DFT results

A sheet of AlIn5Te3Se3 was studied in hybrid DFT (HSE06) (remark: doubtful: it includes the strain energy of another functional's geometry), where its mixing energy relative to isostructural In2TeSe and Al2TeSe sheets equals -3.473 meV atom⁻¹.
Ta2O5 (space group Cmmm) was studied in SevenNet-0+D3(BJ) (machine-learned potential), where its mean atomic volume equals 14.0 Å³/atom. Experimentally, Ta2O5 (Pmmm) has a volume of 12.73 Å³/atom (diffraction).
monoclinic ScYN2 (space group C2/m) was studied in DFT (r2SCAN), where its mean atomic volume equals 13.1 Å³/atom.
pseudobrookite Ti2MgO5 (001) (film 4.9 angstroms in thickness) was studied in DFT-PBE, where its EA equals 3.17 eV.
cristobalite-type AlPO4 (space group I-4) was studied in PBE+D3, where its calculated Eg equals 5.95 eV. Experiment gives AlPO4 (phase not stated) an optical gap of 8.1 eV.
Within DFT-PBE, As(O) (site 1 of 3) in orthorhombic Ir3WO8 (space group Cmmm) (substitution level 1/16) is found to have a near-Fermi-level density of states (DOS, window half-width ≈ 0.4 eV) of 0.410 states/eV per atom.
Within DFT-PBEsol, zircon-type LuPO4 (110) (film 7.2 angstroms in thickness) is found to have an ionisation energy of 7.51 eV.
Mg2SSe (space group P3m1) was studied in DFT (r2SCAN), where its lattice parameter a equals 4.105 Å and its cell parameter along the c axis equals 13.34 Å.
I(Se) in trigonal TaMoS3Se (space group P3m1) (substitution level 1/4) was studied in PBE+D3(BJ) (remark: doubtful), where its cell parameter along the c axis equals 12.12 Å.
Within HSE06@PBE, rhombohedral CsGeCl3 (space group R3m) is found to have a calculated Eg of 2.68 eV.
rock-salt RbBr (110) (film 4.8 angstroms in thickness) was studied in DFT-PBEsol, where its EA equals 1.59 eV.
A thin film exposing the (11-20) face of ordered In0.5Ga0.5N (approximately 8 Å thick, indexed in the ordered unit cell, with Sc on the outermost In sites) was studied in rSCAN, where its calculated min. direct gap equals 1.714 eV.
rhombohedral ordered Mg0.5Zn0.5O (10-10) (space group R-3m) (film 4.4 angstroms in thickness) was studied in DFT-PBE, where its EA equals 3.28 eV.
trigonal ordered Hf0.25Zr0.75PI (space group P3m1) was studied in PBE+D3(BJ), where its bulk modulus equals 33 GPa.
Within DFT (r2SCAN), V(O)^0 (site 1 of 4) in trigonal ordered Mg2Ge0.5Si0.5O4 (space group P3m1) (cell size N_atoms = 28) is found to have a calculated largest spacing between adjacent energy levels near the Fermi level of 3.917 eV and a calculated E_gap (HOMO-LUMO) of 3.917 eV.
Within DFT-PBE, rhombohedral GaLaO3 (11-20) (film 8.4 angstroms in thickness) is found to have a surface energy per unit area of 0.88 J/m².
Within hybrid DFT (HSE06), HfSn2N4 (space group P21/m) is found to have a calculated Eg of 2.06 eV.
Within DFT (LDA), 2H-SiC (10-10) (8.0 Å film with H-terminated surfaces) is found to have an ionisation energy of 4.94 eV.
rhombohedral ZnK4P2 (space group R-3m) was studied in DFT (r2SCAN), where its mean electronic dielectric constant ε∞ equals 4.262.
rhombohedral ordered Cd0.8Hg0.2Te (space group R3m) was studied in Stillinger-Weber (force field), where its Hill shear modulus equals 18.73 GPa, its isotropic Young's modulus in the Voigt–Reuss–Hill (VRH) scheme equals 49.00 GPa, its elastic stiffness coefficient c11 equals 69.75 GPa, its elastic stiffness coefficient c12 equals 30.23 GPa, its elastic stiffness coefficient c13 equals 27.73 GPa and its elastic stiffness coefficient c33 equals 72.15 GPa.
Within DFT-PBE, a neutral Hf-on-Zr antisite in HfZr (space group P-6m2) (36-atom cell, Hf-rich) is found to have an energy of formation of 0.00 eV.
trigonal W2C (space group P-31m) was studied in DFT (r2SCAN), where its near-Fermi-level density of states (DOS, window half-width ≈ 0.4 eV) equals 0.536 states/eV per atom.
Within DFT (LDA), a two-dimensional crystal of ordered Sn0.5Ge0.5S0.5Se1.5 (remark: doubtful) is found to have an EA of 5.78 eV.
A sheet of GeSe (under +0.75% of biaxial strain in its plane) was studied in HSEsol, where its calculated largest spacing between adjacent energy levels near the Fermi level equals 0.981 eV and its calculated E_gap (HOMO-LUMO) equals 0.981 eV.
Within DFT (LDA), V(Se)^0 (site 2 of 3) in trigonal ordered TiS0.5Se1.5 (space group P3m1) (24-atom supercell, referenced to the pure elements) is found to have an energy of formation of 2.85 eV.
A sheet of ScVAs2Br2 (space group Pm) (2 layers) was studied in DFT (LDA) (remark: doubtful), where its ionisation energy equals 5.73 eV.
cubic TlMoCs2F6 (110) (space group Fm-3m) (film 10.1 angstroms in thickness) was studied in DFT (r2SCAN), where its ionisation energy equals 3.54 eV.
Te substituting for Br (site 2 of 4) in HfZrBr8 (space group P2) (1 in 32) was studied in PET-OMat-S+D3(BJ) (machine-learned potential), where its substitutional energy equals 2.92 eV.
Within DFT (LDA), V(Bi)^0 in monoclinic BiNa3O4 (space group P2/c) (32-atom supercell, referenced to the pure elements) (remark: doubtful: it includes the strain energy of another functional's geometry) is found to have an energy of formation of 11.62 eV.
Within hybrid DFT (HSE06), V(Te)^0 (site 5 of 6) in a sheet of BiSb3Te6 (cell size N_atoms = 20) (remark: doubtful: the run may have ended in a false, metastable or unconverged electronic or spin state) is found to have an ionisation energy of 4.93 eV.
Within AM05, a thin film exposing the (100) face of Ga2O3 (thickness t ≈ 12 Å) is found to have a calculated min. direct gap of 2.016 eV.
Within DFT-PBEsol, orthorhombic ordered Sn0.25Si0.25Ge0.5 (space group I212121) is found to have a mean atomic volume of 24.7 Å³/atom.